DFT results

HSE06 predicts that BaTh2S5 (P21/c, No. 14) has a calculated min. direct gap of 2.58 eV, a calculated band gap with SOC of 2.52 eV and a calculated E_g^dir (with SOC) of 2.52 eV.
HSE06 predicts that Li2PaF6 (P-31m, No. 162) has a calculated min. direct gap of 3.81 eV.
HSE06 predicts that Ag3Cr(NH3)6(CN)6·2H2O (P-1, No. 2) has a calculated min. direct gap of 4.29 eV.
HSE06 gives α-Na3UO4 a calculated min. direct gap of 3.73 eV.
HSE06 predicts that copper(I) sulfate (Cu2SO4) (C2/c, No. 15) has a calculated min. direct gap of 3.30 eV and a calculated band gap with SOC of 3.04 eV.
HSE06 predicts that Ba2LaInSe4 (P2/m, No. 10) has a calculated min. direct gap of 1.19 eV and a calculated band gap with SOC of 0.51 eV.
HSE06 predicts that LiBaIrF6 (P312, No. 149) has a calculated min. direct gap of 4.70 eV, a calculated band gap with SOC of 4.35 eV and a calculated E_g^dir (with SOC) of 4.35 eV.
HSE06 predicts that C17H14AgClN2O5 (P21/m, No. 11) has a calculated min. direct gap of 2.66 eV and a calculated band gap with SOC of 2.64 eV.
HSE06 predicts that MgIrNbO6 (P42nm) has a calculated min. direct gap of 1.57 eV.
Experiment gives NiGa2O4 (alloy, Fd-3m) a band gap of 3.8 eV (film, spectroscopic ellipsometry). GW (G₀W₀@r2SCAN) gives nickel gallate (NiGa2O4) (Imma, No. 74) a calculated min. direct gap of 3.02 eV, a calculated band gap with SOC of 3.00 eV, a quasiparticle residue at the top of the valence band of 0.74 and a quasiparticle weight at the conduction band minimum of 0.83.
HSE06 predicts that LuIn(BO3)2 (R-3) has a calculated min. direct gap of 6.14 eV and a calculated band gap with SOC of 5.67 eV.
HSE06 gives C9H8Cl3NO2 (P-1, No. 2) a calculated min. direct gap of 4.01 eV and a calculated band gap with SOC of 3.98 eV.
HSE06 gives LiSr2ReO6 (I4/m) a calculated min. direct gap of 3.30 eV, a calculated band gap with SOC of 3.27 eV and a calculated E_g^dir (with SOC) of 3.28 eV.
HSE06 predicts that Co2Sn3Te3 (R-3) has a calculated min. direct gap of 1.09 eV, a calculated band gap with SOC of 1.04 eV and a calculated E_g^dir (with SOC) of 1.04 eV.
r2SCAN predicts that Ag2BiAsS4 (Imma, No. 74) has a calculated min. direct gap of 1.15 eV and a calculated band gap with SOC of 0.18 eV.
HSE06 gives NiN2Se2 (C2/m) a calculated min. direct gap of 1.16 eV, a calculated band gap with SOC of 0.30 eV and a calculated E_g^dir (with SOC) of 1.12 eV.
GW (G₀W₀@r2SCAN) predicts that dolomite (calcium magnesium carbonate) has a calculated min. direct gap of 9.66 eV, a quasiparticle residue at the top of the valence band of 0.81 and a quasiparticle weight at the conduction band minimum of 0.84.
HSE06 predicts that MgFe2(PO4)2 (C2/c) has a calculated min. direct gap of 3.63 eV.
r2SCAN+rVV10 gives KAgBiCl6 (C2, No. 5) a calculated min. direct gap of 0.75 eV and a calculated band gap with SOC of 0.64 eV.
HSE06 gives BaYBS4 (P21/m, No. 11) a calculated min. direct gap of 2.97 eV and a calculated band gap with SOC of 2.76 eV.
HSE06 predicts that Fe(SeO4)F (C2/c, No. 15) has a calculated min. direct gap of 3.94 eV.
HSE06 gives PON3F2 (P-1, No. 2) a calculated min. direct gap of 6.41 eV and a calculated band gap with SOC of 6.38 eV.
HSE06 predicts that Li3La2CeS6 (C2/m, No. 12) has a calculated min. direct gap of 2.71 eV.
HSE06 gives K2SBr6 (Fm-3m, No. 225) a calculated min. direct gap of 2.29 eV and a calculated band gap with SOC of 1.82 eV.